Computed values

Formula & Space group & System & Theory & Remark & Result & experiment \\
\hline
Ga8NP7 & P-4m2 & - & GGA-PBEsol & - & formation energy -0.36 eV/atom & - \\
Al4In2AgLi5Se12 & I-4 & - & r²SCAN & - & formation energy -1.11 eV/atom & - \\
ScYO3 & Imma & at 5 GPa & r²SCAN & - & computed smallest direct gap 4.312 eV & - \\
AlB2-type ZrB2 & P6/mmm & +6.75% [11-20]/[1-100] shear strain & MACE-MPA-0 (machine-learned potential) & - & energy relative to the unstrained cell 34.76 meV/atom; shear stress 15.74 GPa & - \\
RuMo2W3 & P4/mmm & - & PET-OMAD-S (machine-learned potential) & - & lowest optical phonon at the zone centre (negative if imaginary) 88.97 cm⁻¹ & - \\
NbLaMg2O6 & R3 & - & r²SCAN & - & lowest optical phonon at the zone centre (negative if imaginary) 113.0 cm⁻¹; mean electronic relative permittivity 4.189; long-wavelength refractive index (mean over directions) 2.047; birefringence (extraordinary less ordinary index) -0.094 & - \\
wurtzite GaP & - & (10-10) biaxial strain, ε = -1.5% & r²SCAN & - & lattice constant c 6.241 Å; density 4.221 g/cm³; mean distance to the nearest neighbour 2.340 Å; shortest distance from Ga to its first shell of neighbours 2.340 Å; longest distance from Ga to its first shell of neighbours 2.352 Å; strain normal to the (10-10) plane 0.810 % & GaP (P63mc): a = 3.839, c = 6.34 Å (nanostructure, powder X-ray diffraction); unstrained GaP (zincblende, F-43m): density = 4.13 g/cm³ (300 K) \\
AlMnF5 & Immm & ε_biax = +2.4% in the (100) plane, all other strains zero & r²SCAN+rVV10 & - & net magnetic moment 0.71 μB/atom & - \\
Mg2GeO4 & Imma & +1% uniaxial deformation along [001] & rigid-ion Morse (force field) & - & lowest optical phonon at the zone centre (negative if imaginary) 148.8 cm⁻¹ & - \\
MnRh2Ga & Fm-3m & - & optPBE-vdW & without LO-TO splitting & highest zone-center phonon frequency 226 cm-1 & - \\
In4AlN2Sb3 & R3m & - & SevenNet-l3i5 (machine-learned potential) & - & volume 25.9 Å³/atom & - \\
IrFeLaSi2 & I-4m2 & - & HSE & - & lowest optical phonon at the zone centre (negative if imaginary) 132.4 cm⁻¹ & - \\
ordered HfSi0.5Ge0.5O4 & I-4m2 & - & LDA & - & formation energy -3.28 eV/atom & - \\
ordered CuAlSe1.5Te0.5 & C2 & - & HSE & - & computed band gap 2.10 eV & - \\
YSc2AlN4 & Cmmm & +1.2% biaxial strain in the (010) plane & GGA-PBEsol & - & energy relative to the unstrained cell 3.489 meV/atom; mean in-plane stress, positive in tension 4.077 GPa & - \\
Sc2C & P-3m1 & - & HSE & - & computed band gap 0.00 eV & - \\